{"compound": "ZnPTe3", "space_group": "#12", "system": "free-standing 2D crystal, 1 layer thick", "method": "optB88-vdW", "ionization energy [eV]": 5.1}
{"compound": "ordered In0.25Ga0.25Al0.5Sb(010) surface", "space_group": "#8", "system": "11.0 Å slab", "method": "r²SCAN", "ionization energy [eV]": 4.9}
{"compound": "orthorhombic ZnSiN2", "space_group": "Pna21", "system": "(100) surface, 10.5 Å film", "method": "HSE06@PBE", "ionization energy [eV]": 6.5}
{"compound": "zinc-blende ZnSe", "space_group": "F-43m", "system": "(110) surface, 8.0 Å film", "method": "r²SCAN", "ionization energy [eV]": 6.0, "experiment": "ionisation energy = 6.82 eV ((110) face, photothreshold)"}
{"compound": "NaNbSeS(11-20) surface", "space_group": "#187", "system": "8.5 Å slab", "method": "LDA", "ionization energy [eV]": 3.9}
{"compound": "orthorhombic tin selenide", "space_group": "#62", "system": "free-standing 2D crystal, 1 layer thick", "method": "LDA", "ionization energy [eV]": 4.7, "experiment": "SnSe (orthorhombic (GeS-type, Pnma)): ionisation energy = 4.92 eV ((100) face, XPS secondary cut-off)"}
{"compound": "gallium(III) sulfide(100) surface", "space_group": "#44", "system": "5.4 Å slab", "method": "HSE06", "ionization energy [eV]": 6.8}
{"compound": "ordered HfS0.5Se1.5", "space_group": "#12", "system": "free-standing 2D crystal, 1 layer thick", "method": "HSE06@PBE", "ionization energy [eV]": 6.1}
{"compound": "scheelite hafnium germanate(001) surface", "system": "10.4 Å slab", "method": "PBEsol", "ionization energy [eV]": 7.6}
{"compound": "GaAlBAs3(11-20) surface", "space_group": "#156", "system": "5.8 Å slab", "method": "HSE06@PBE", "ionization energy [eV]": 4.9}
{"compound": "cubic boron phosphide(110) surface", "system": "19.2 Å slab", "method": "HSE06", "ionization energy [eV]": 5.9}
{"compound": "BiSb5Se9", "system": "free-standing 2D crystal", "method": "PBEsol", "ionization energy [eV]": 5.5}
{"compound": "hexagonal diamond silicon(11-20) surface", "space_group": "#194", "system": "d_slab = 3.8 Å, hydrogen termination", "method": "r²SCAN", "ionization energy [eV]": 5.8}
{"compound": "gallium aluminum antimonide (GaAl2Sb3)", "space_group": "#156", "system": "(11-20)-oriented surface, 8.7 Å slab", "method": "LDA", "ionization energy [eV]": 5.0}
{"compound": "antimony tribromide", "space_group": "#12", "system": "free-standing 2D crystal, 1 layer thick", "method": "optB88-vdW", "ionization energy [eV]": 6.9}
{"compound": "silica", "system": "slab cut parallel to the (110) plane, t ≈ 12 Å, outermost O atoms replaced with Se", "method": "HSE06@PBE", "ionization energy [eV]": 7.3}
{"compound": "chalcopyrite copper aluminum disulfide(110) surface", "system": "9.4 Å slab", "method": "HSE06", "ionization energy [eV]": 6.4}
{"compound": "Al3Sb2As(11-20) surface", "space_group": "#156", "system": "6.4 Å slab", "method": "PBE", "ionization energy [eV]": 5.0}
{"compound": "TiSn3S7Se", "space_group": "#8", "system": "free-standing 2D crystal, 1 layer thick", "method": "LDA", "ionization energy [eV]": 6.6}
{"compound": "zinc thiogallate", "system": "slab cut parallel to the (101) plane, ~9 Å thick, indexed on the ordered crystal's axes", "method": "HSE06@PBE", "ionization energy [eV]": 7.0}
{"compound": "BiSb3Se2Te4(010) surface", "space_group": "#8", "system": "8.4 Å slab", "method": "r2SCAN+D4", "ionization energy [eV]": 5.0}
{"compound": "GaAlNP(11-20) surface", "space_group": "#156", "system": "7.0 Å slab", "method": "LDA", "ionization energy [eV]": 5.4}
{"compound": "LiF", "space_group": "Fm-3m", "system": "(001) surface, 13.7 Å film", "method": "PBE", "ionization energy [eV]": 7.6, "experiment": "LiF (Fm-3m): ionisation energy = 12 eV (photoemission threshold, Eg + Ea)"}
{"compound": "GeSb2Te4", "system": "Bi substituting for Sb (site 1 of 2) in a sheet, 1 in 8", "method": "HSE06@PBE", "remark": "doubtful", "ionization energy [eV]": 4.7}